According to r2SCAN, NiCaSrSi$_{3}$ [P$\bar{6}$2m] has a density of 3.624 g/cm³, a mean distance to the nearest neighbour of 2.617 Å, a lattice constant a of 10.65 Å, a lattice constant c of 3.786 Å, a mean distance from Ca to its 9 nearest neighbours of 3.134 Å and a mean distance from Sr to its 9 nearest neighbours of 3.375 Å.
At the PBEsol level, SnPt3Te8 [P-3m1] shows a density of 9.347 g/cm³, a mean distance to the nearest neighbour of 2.727 Å, a lattice constant a of 8.188 Å, a lattice constant c of 5.278 Å, a mean distance from Pt to its 6 nearest neighbours of 2.710 Å and a mean distance from Sn to its 6 nearest neighbours of 2.932 Å.
At the HSE06 level, Nb$_{2}$ZnSr$_{3}$O$_{9}$ [P$\bar{3}$m1] shows a density of 5.639 g/cm³, a mean distance to the nearest neighbour of 2.125 Å, a lattice constant a of 5.667 Å, a lattice constant c of 6.968 Å and a mean distance from Nb to its 6 nearest neighbours of 1.975 Å. As measured, it has a density of 5.667 g/cm³ (1:2 ordered hexagonal perovskite, theoretical density from lattice parameters) and a = 5.66, c = 6.95 Å (hexagonally ordered perovskite, ceramic).
At the PBEsol level, thortveitite-type Sc$_{2}$Si$_{2}$O$_{7}$ shows a density of 3.387 g/cm³, a mean distance to the nearest neighbour of 1.715 Å, a lattice constant a of 6.487 Å, a lattice constant b of 8.502 Å, a lattice constant c of 4.702 Å and a β of the conventional cell of 102.6 °. When it is measured, the density is 3.39 g/cm³ and a = 6.503, b = 8.498, c = 4.682 Å (structure refinement, on the paper's own axes).
According to r2SCAN, Y$_{5}$SiTe$_{5}$ [C2/m] has a density of 5.396 g/cm³, a mean distance to the nearest neighbour of 2.972 Å, a lattice constant a of 13.71 Å, a lattice constant b of 6.111 Å, a lattice constant c of 8.615 Å and a β of the conventional cell of 108.7 °.
At the PBEsol level, SrEuAu2Zn4Ge2 [Amm2] shows a density of 8.813 g/cm³, a mean distance to the nearest neighbour of 2.676 Å, a lattice constant a of 5.965 Å, a lattice constant b of 5.998 Å, a lattice constant c of 10.96 Å and a mean distance from Eu to its 16 nearest neighbours of 3.354 Å.
According to r2SCAN, GaMnLa$_{2}$O$_{6}$ [R$\bar{3}$] has a density of 6.945 g/cm³, a mean distance to the nearest neighbour of 2.068 Å, a lattice constant a of 5.556 Å, a lattice constant c of 13.37 Å, a mean distance from Ga to its 6 nearest neighbours of 1.975 Å and a mean distance from Mn to its 6 nearest neighbours of 1.993 Å.
At the PBEsol level, NaGaSe2 [I-42d] shows a density of 3.963 g/cm³, a mean distance to the nearest neighbour of 2.535 Å, a lattice constant a of 6.667 Å, a lattice constant c of 9.451 Å and a mean distance from Na to its 4 nearest neighbours of 2.889 Å.
At the PBEsol level, Al$_{6}$Cu$_{2}$Ir$_{5}$Co [Pm] shows a density of 11.36 g/cm³, a mean distance to the nearest neighbour of 2.559 Å, a lattice constant a of 4.754 Å, a lattice constant b of 2.749 Å, a lattice constant c of 14.73 Å and a β of the conventional cell of 96.27 °.
At the HSE06 level, PdRb$_{2}$BrCl$_{2}$I [Amm2] shows a density of 3.527 g/cm³, a mean distance to the nearest neighbour of 2.695 Å, a lattice constant a of 4.579 Å, a lattice constant b of 11.54 Å, a lattice constant c of 9.895 Å and a mean distance from Cl to its nearest neighbour of 2.313 Å.
According to r2SCAN, Pt$_{4}$TiZr$_{2}$Si$_{4}$ [Immm] has a density of 10.57 g/cm³, a mean distance to the nearest neighbour of 2.500 Å, a lattice constant a of 4.026 Å, a lattice constant b of 6.774 Å, a lattice constant c of 12.94 Å and a mean distance from Zr to its 6 nearest neighbours of 2.867 Å.
At the r2SCAN level, BiZr$_{6}$Sb$_{2}$O$_{6}$ [Fmmm] shows a density of 7.595 g/cm³, a mean distance to the nearest neighbour of 2.375 Å, a lattice constant a of 5.283 Å, a lattice constant b of 11.45 Å, a lattice constant c of 15.85 Å and a mean distance from Bi to its 22 nearest neighbours of 3.435 Å.